DFT results

With PBE0@PBE, we obtain for ordered Al1.5Ga0.5O3 [R-3] (R-3-type order, 29% pairs of dissimilar atoms) a theoretical band gap of 7.45 eV. In experiments on Al1.5Ga0.5O3 (alloy, R-3c), the band gap is 7.88 eV (film, XPS energy-loss onset).
Calculations on InGaAlP3 [C222] with PBE0 yield a theoretical band gap of 2.89 eV.
Calculations on Pd3PtGe2Ga2 [Pm] with RPBE yield a theoretical band gap of 0.00 eV.
Calculations on GeSn2N4 [P21/m] with AM05 yield a theoretical band gap of 0.31 eV.
Calculations on ordered Al0.5In0.5CuO2 [P-3m1] (cell parameters taken from ScCu2InO4) with r2SCAN+D3(BJ) yield a theoretical band gap of 0.87 eV.
With PBE, we obtain for SrGeTi2O6 [P4mm] a theoretical band gap of 1.27 eV.
With GFN1-xTB (tight binding), we obtain for AgCuBr2 [P3m1] a theoretical band gap of 2.12 eV.
Calculations on Ti2Ta3C5 [C2/m] with LDA (VWN) yield a theoretical band gap of 0.00 eV.
With PBE, we obtain for Ni3Cu5 [Cm] ((001) in-plane biaxial strain of +0.75%) a theoretical band gap of 0.00 eV.
With LDA, we obtain for Sn2OF2 [C2/m] ((100) in-plane biaxial strain of -0.8%) (remark: doubtful: the cell may not be fully relaxed) a theoretical band gap of 2.38 eV.
Calculations on TaNbO5 [Pm] with GW (G₀W₀@PBE) yield a theoretical band gap of 3.06 eV.
Calculations on MnFePd6 [Fm-3m] (cell parameters taken from MnFeNi6) with LDA yield a theoretical band gap of 0.00 eV.
Calculations on ordered PbS0.75Se0.25 [R-3m] with mBJ yield a theoretical band gap of 0.98 eV.
Calculations on BP [Fmm2] (cell parameters taken from BAs) with rev-vdW-DF2 yield a theoretical band gap of 0.31 eV. Measurements on unstrained BP (F-43m) find a band gap of 2.0 eV (300 K).
With r2SCAN, we obtain for WZrS4 [P-6m2] a theoretical band gap of 0.00 eV.
With PBEsol, we obtain for a 2D sheet of WSeTe a theoretical band gap of 1.42 eV.
With r2SCAN+rVV10, we obtain for NbTiGe2 [Cmmm] a theoretical band gap of 0.00 eV.
With PBE, we obtain for sphalerite (ZnS) a theoretical band gap of 2.02 eV. In experiments on ZnS (F-43m), the band gap is 3.7 eV (zinc blende).
Calculations on CdTi2SnO6 [R3] (shear strain of +5.4% between the [0001] and [11-20] directions) with LDA yield a theoretical band gap of 1.31 eV.
With GW (G₀W₀@LDA), we obtain for NaLiO [P63/mmc] a theoretical band gap of 5.25 eV.
With PBE, we obtain for LaNdH6 [R-3m] a theoretical band gap of 0.00 eV.
With TPSS, we obtain for Ni3Ag3GaBi [Pmm2] a theoretical band gap of 0.00 eV.
With GW (G₀W₀@PBE), we obtain for rock-salt SrTe [Fm-3m] a theoretical band gap of 2.95 eV. Experiment gives it a smallest direct gap of 3.6 eV (optical spectroscopy).
Calculations on a sheet of ZrSn3S7Se with HSE03 yield a theoretical band gap of 1.21 eV.
With optB88-vdW, we obtain for Cd4SSe2Te [Pmm2] a theoretical band gap of 0.40 eV.
Calculations on CaAl2Si2 [P-3m1] ((0001) in-plane biaxial strain of +2%) with PBEsol yield a theoretical band gap of 0.00 eV. Experimentally, unstrained CaAl2Si2 (CaAl2Si2 type, P-3m1) has a band gap of 0 eV (a metal, no gap).
With PBE, we obtain for SrFCl [P4/nmm] (cell parameters taken from BaFCl) a theoretical band gap of 5.03 eV.
With WC, we obtain for MgCu2-type ScAl2 ((001) in-plane biaxial strain of +4.5%) a theoretical band gap of 0.00 eV. In the lab, unstrained ScAl2 (C15 (Cu2Mg type), Fd-3m) shows a band gap of 0 eV (a metal, no gap).
Calculations on In3Ga3P5As [P3m1] (+4.5% shear strain between [1-100] and [0001]) with PBE0@PBE yield a theoretical band gap of 1.33 eV.
With PBE, we obtain for ordered PbSe0.5Te0.5 [R3m] a theoretical band gap of 0.49 eV. Experiment gives PbSe0.5Te0.5 (alloy, Fm-3m) a band gap of 0.3 eV (300 K, optical gap).
With r2SCANh, we obtain for ordered SrZr0.5Ti0.5O3 [I4/m] (under 2 GPa pressure) a theoretical band gap of 3.92 eV.
With HSE06@PBE, we obtain for Te3MoO12 [R-3] ((0001) in-plane biaxial strain of +0.5%) a theoretical band gap of 3.15 eV.